{"compound": "beta-MnS", "space_group": "F-43m", "method": "DFT (PBE)", "theoretical E_gap [eV]": 1.09}
{"compound": "La₆Mn₄O₇P₄", "space_group": "Cm", "method": "r2SCAN meta-GGA", "V/N [A^3/atom]": 18.4}
{"compound": "strontium iodide", "space_group": "P3̄m1", "method": "vdW-DF3-opt2", "V/N [A^3/atom]": 44.3, "measured": "SrI2 (Pbca): volume = 41.45 Å³/atom (diffraction)"}
{"compound": "MAX-phase Cr₂GaN", "method": "r2SCAN+rVV10", "net spin moment [μB/atom]": 0.00}
{"compound": "F₆GaGd", "space_group": "R3̄", "method": "r2SCAN+rVV10", "formation energy [eV atom⁻¹]": -3.63}
{"compound": "rubidium germanium chloride", "space_group": "R3m", "method": "HSE06 hybrid DFT", "theoretical E_gap [eV]": 2.04, "measured": "RbGeCl3 (P21/m): optical gap = 3.9 eV (powder, UV-visible absorption edge)"}
{"compound": "iron(II) oxide", "space_group": "C2/c", "method": "r2SCAN+U", "volumetric mass density [g/cm3]": 5.78, "signed distance to the hull of all other phases (positive above) [meV/atom]": 28, "measured": "FeO (wüstite, Fm-3m): density = 5.7 g/cm³"}
{"compound": "pyroxene Ge₂MnO₆Sr", "method": "r2SCAN+U", "V/N [A^3/atom]": 13.1}